DFT results

[PBEsol] cobalt diarsenide (CoAs2) in No. 14, -1% uniaxial strain parallel to [010]: volume per atom = 14.9 A^3/atom [expt.: unstrained CoAs2 (P21/c): volume = 15.42 Å³/atom (diffraction)]
[N12] Zr2BC in No. 38: volume per atom = 12.3 A^3/atom
[HSE06] FeMn4Ge3 in P4/mmm (remark: doubtful): volume per atom = 16.4 A^3/atom
[HSE06] rubidium hexachloroplumbate(IV) (Rb2PbCl6) in No. 164: volume per atom = 32.2 A^3/atom [expt.: Rb2PbCl6 (Fm-3m): volume = 29.43 Å³/atom (diffraction)]
[PET-OMAD-S (machine-learned potential)] akimotoite (magnesium metasilicate): volume per atom = 8.8 A^3/atom [expt.: volume = 8.75 Å³/atom (diffraction)]
[LDA] YFO (YFeO3) in No. 167 (remark: doubtful): volume per atom = 9.8 A^3/atom [expt.: YFeO3 (Pnma): volume = 11.19 Å³/atom (diffraction)]
[GFN1-xTB (tight binding)] carborundum (SiC) in No. 136, -1% uniaxial strain parallel to [100]: volume per atom = 11.8 A^3/atom [expt.: unstrained SiC (R3m): volume = 10.36 Å³/atom (diffraction)]
[PBEsol] Sc2Co2MnFeGe4 in C222 (remark: not the ground state): volume per atom = 14.6 A^3/atom
[LDA] PtCu3 in P63/mmc: volume per atom = 12.0 A^3/atom
[PET-OMAD-S (machine-learned potential)] RuPt2 in No. 164: volume per atom = 14.4 A^3/atom
[HSE06] magnesium metaborate (MgB2O4) in No. 66: volume per atom = 8.2 A^3/atom
[HSE06] LiCo2GaO4 in No. 121 (remark: not the ground state): volume per atom = 11.4 A^3/atom
[r²SCAN] HfIrCu in No. 63, (010) plane strained biaxially by +0.8%: volume per atom = 16.2 A^3/atom
[PET-OMat-S (machine-learned potential)] TaGe in No. 198: volume per atom = 17.0 A^3/atom
[r²SCAN+SOC] Ba2TaSnO6 in No. 123: volume per atom = 14.5 A^3/atom
[MACE-MPA-0 (machine-learned potential)] CaLaRhCo in No. 38 (remark: doubtful: it relaxed to a cell whose proportions differ from the given one's by over 8%): volume per atom = 23.7 A^3/atom
[PBEsol+D3(BJ)] Na2AlH5 in No. 123: volume per atom = 11.3 A^3/atom
[PET-MAD-S 1.6 (machine-learned potential)] Cd2HgZnSe3S in Pmm2: volume per atom = 26.4 A^3/atom
[HSE06] Pb4SbSe2Br in No. 139: volume per atom = 31.5 A^3/atom
[MACE-MPA-0 (machine-learned potential)] NaSr2InI4Br2 in No. 1: volume per atom = 43.7 A^3/atom
[vdW-DF3-opt1] magnesium dicarbide (MgC2) in No. 136: volume per atom = 12.6 A^3/atom
[LDA] Mg6ZnSi in No. 200: volume per atom = 18.7 A^3/atom
[PBEsol] Cs2BeO2 in No. 139: volume per atom = 23.6 A^3/atom
[r²SCAN] antiperovskite Sc3InN, -1.2% uniaxial strain parallel to [110]: volume per atom = 17.5 A^3/atom [expt.: unstrained Sc3InN (Pm-3m): volume = 17.60 Å³/atom (diffraction)]
[r²SCAN+rVV10] GeSbTe3 in R3m, -0.8% uniaxial strain along [1-100]: volume per atom = 30.2 A^3/atom
[r²SCAN+SOC] ordered Ge0.8Si0.2 in No. 160: volume per atom = 22.2 A^3/atom
[HSE06] TaVMoRu in No. 216: volume per atom = 14.8 A^3/atom
[PET-OMat-S (machine-learned potential)] germanium(IV) nitride (Ge3N4) in No. 220: volume per atom = 11.6 A^3/atom
[r²SCAN] In5P2Bi3 in No. 119: volume per atom = 32.9 A^3/atom
[r²SCAN] MoPtZn in P4mm: volume per atom = 14.7 A^3/atom
[r²SCAN] CoPd3 in I4/mmm: volume per atom = 14.2 A^3/atom
[r²SCAN] SrCaMo2O8 in No. 82: volume per atom = 13.8 A^3/atom